- ScPb₂NbO₆ (Amm2): MACE-MPA-0 (machine-learned potential) atomic volume 14.5 Å^3/atom
- SnSi₂Ge₃ (Cm), Cm order: GFN1-xTB (tight binding) atomic volume 24.5 Å^3/atom
- Li₂AgBi (F4̄3m), +0.5% uniaxial strain along [001]: DFT (PBEsol) atomic volume 19.0 Å^3/atom [experimental value: unstrained Li2AgBi (F-43m): volume 19.10 Å³/atom (diffraction)]
- K₂TeCl₆ (Fm3̄m), at 1 GPa: PET-OMAD-S (machine-learned potential) atomic volume 26.9 Å^3/atom [experimental value: K2TeCl6 (Fm-3m) at ambient pressure: volume 28.96 Å³/atom (diffraction)]
- Pd₃Ag₃Sn₂ (Pmm2): DFT (PBE) atomic volume 17.7 Å^3/atom
- HfNb₃ (P4/mmm): AM05 atomic volume 18.6 Å^3/atom
- Ge₂Si (Imm2), at 2 GPa: DFT-LDA atomic volume 20.5 Å^3/atom
- GaIn₂BAs₄ (Cm), at 4 GPa: DFT (PBE) atomic volume 22.5 Å^3/atom
- W₂AlN₃ (Immm): SevenNet-0 (machine-learned potential) atomic volume 9.6 Å^3/atom
- Na₂TaNbO₆ (R3): r2SCAN meta-GGA atomic volume 11.9 Å^3/atom
- Nb₂CoInS₂ (Pm): DFT (PBE) atomic volume 16.6 Å^3/atom
- ordered ZnS₀.₅Se₀.₅ (Pmn2₁): PET-MAD-S 1.6 (machine-learned potential) atomic volume 21.1 Å^3/atom
- WGePbO₆ (P2), at 0.5 GPa: PET-OMAD-S (machine-learned potential) atomic volume 19.5 Å^3/atom
- hexagonal close-packed Ta: DFT (PBEsol) atomic volume 18.1 Å^3/atom [experimental value: Ta (P-421m): volume 18.41 Å³/atom (diffraction)]
- TlFeInO₃ (Pnma): PBE+U atomic volume 17.7 Å^3/atom
- marcasite FeTe₂, -3% uniaxial strain along [010]: DFT (PBE) atomic volume 20.9 Å^3/atom [experimental value: unstrained FeTe2 (Pnnm): volume 21.44 Å³/atom (diffraction)]
- Zr₆NiTe₂ (P6̄2m), -2.4% biaxial strain in the (10-10) plane: rSCAN atomic volume 20.6 Å^3/atom
- BaSrScTaO₆ (P4₂/mmc): MACE-MPA-0 (machine-learned potential) atomic volume 14.0 Å^3/atom
- defect chalcopyrite ZnGa₂Se₄, -1% biaxial strain in the (001) plane: r2SCAN meta-GGA atomic volume 23.9 Å^3/atom
- ordered AlP₀.₇₅As₀.₂₅ (R3m), +1% uniaxial strain along [11-20]: PET-OMAD-S+D3(BJ) (machine-learned potential) atomic volume 20.6 Å^3/atom
- Ce2YLuO6 (Pm): MACE-MPA-0 (machine-learned potential) atomic volume 14.4 Å^3/atom
- Pb₂Pd₃Al (R3̄m): DFT (PBE) atomic volume 19.4 Å^3/atom
- Cs₂YAsSe (P6̄m2), +2% biaxial strain in the (0001) plane: DFT-LDA atomic volume 40.5 Å^3/atom
- AgReO₄ (I4₁/a): DFT (PBEsol) atomic volume 13.5 Å^3/atom [experimental value: volume 14.18 Å³/atom (297 K, diffraction)]
- HfZr₂Ti₂N₅ (R3m), -1.5% biaxial strain in the (0001) plane: MACE-MPA-0 (machine-learned potential) atomic volume 10.9 Å^3/atom
- CdZnGe₂O₆ (R3): DFT (PBEsol) atomic volume 10.6 Å^3/atom
- LaPt₅ (P6/mmm), -3% biaxial strain in the (0001) plane: SevenNet-l3i5 (machine-learned potential) atomic volume 18.4 Å^3/atom [experimental value: unstrained LaPt5 (P6/mmm): volume 18.42 Å³/atom (diffraction)]
- CeRuPO (P4/nmm): DFT (PBEsol) atomic volume 15.6 Å^3/atom
- VMoN₂ (P6̄m2), -0.5% biaxial strain in the (0001) plane: r2SCAN meta-GGA atomic volume 9.3 Å^3/atom
- WPBr (P6̄m2), at 1 GPa: PBE+D3(BJ) atomic volume 17.5 Å^3/atom
- CdHgZn₃S₅ (R3m), +0.8% biaxial strain in the (0001) plane: Stillinger-Weber (force field) atomic volume 21.9 Å^3/atom
- Ga2Al2P3As (Pm): DFT (PBEsol) atomic volume 20.9 Å^3/atom